Calculated properties

Task: estimate the PBEsol result for an Al5CuPtSr(010) slab (Imm2) (film 7.3 angstroms in thickness) (remark: doubtful).
Answer: N(E) within ~0.2 eV of EF 0.584 states/eV per atom

Task: estimate the WC result for Sb substituting for S (site 5 of 8) in MgCd4Zn3S8 (P3m1) (1 in 24) (remark: doubtful: the moment doesn't fit the electron count, so bands are partly filled on this k-mesh).
Answer: calculated largest Eg near the Fermi energy 0.417 eV and calculated energy gap between occupied and unoccupied states 0.000 eV

Task: estimate the r2SCAN result for a neutral tin vacancy defect (next to 6 S) in a sheet of Sn4TeS7 (36-atom cell, chemical potentials of the pure elements).
Answer: ΔEf 4.13 eV

Task: estimate the PBEsol result for a neutral iridium antisite on the indium site in InIr2Sr2Si (P4mm) (24-atom cell, chemical potentials of the pure elements).
Answer: ΔEf 1.28 eV

Task: estimate the HSE06 result for tin-site hafnium in SnTi3 (Pm-3m) (1 in every 8 substituted).
Answer: N(E) within ~0.4 eV of EF 0.890 states/eV per atom

Q: What does MACE-MPA-0 (machine-learned potential) give for Ti3Te2Se (C2/m) (remark: doubtful: it includes the strain energy of another functional's geometry)?
A: The E_form is -0.79 eV atom⁻¹.

Task: estimate the v2-sregTM result for a Mo2WTa(110) slab (P4/mmm) (film 9.0 angstroms in thickness).
Answer: N(E) within ~0.2 eV of EF 0.771 states/eV per atom

Q: What does r2SCAN+D3(BJ) give for a neutral silver antisite on the zinc site (site 2 of 4) in Ga4Zn7Ag (P-3m1) (48-atom cell, chemical potentials of the pure elements)?
A: The ΔEf is 0.04 eV.

Task: estimate the r2SCAN result for Hf2S (P6_3/mmc).
Answer: volume 19.4 Å³ per atom

Q: What does PET-MAD-S 1.6 (machine-learned potential) give for a TiWSi2C4(11-20) slab (P3m1) (film 6.3 angstroms in thickness)?
A: The surface energy σ is 2.22 J/m².

Q: What does HSE06 give for manganese-site molybdenum in MnCrV2 (P4/mmm) (1 in every 8 substituted)?
A: The N(E) within ~0.4 eV of EF is 0.503 states/eV per atom.

Q: What does rVV10 give for a sheet of IrNi3Se8 (P-3m1) (1 layer)?
A: The cleavage energy is 0.73 J/m².

Task: estimate the r2SCAN result for an A-type Y2O3(10-11) slab (P-3m1) (film 16.6 angstroms in thickness).
Answer: calculated minimum direct band gap 0.884 eV
Experimentally, bulk Y2O3 (bixbyite, Ia-3) has a band gap of 5.5 eV.

Q: What does r2SCAN give for the (110) surface of IrRhZnGa (F-43m) (8.5 Å film) (remark: doubtful)?
A: The N(E) within ~0.2 eV of EF is 0.505 states/eV per atom.

Task: estimate the r2SCAN result for Sr6Te3S2Se (C2).
Answer: volume 33.2 Å³ per atom

Task: estimate the PBEsol result for the (110) surface of CoNi3Si4 (Pmc21) (8.5 Å film).
Answer: N(E) within ~0.2 eV of EF 0.444 states/eV per atom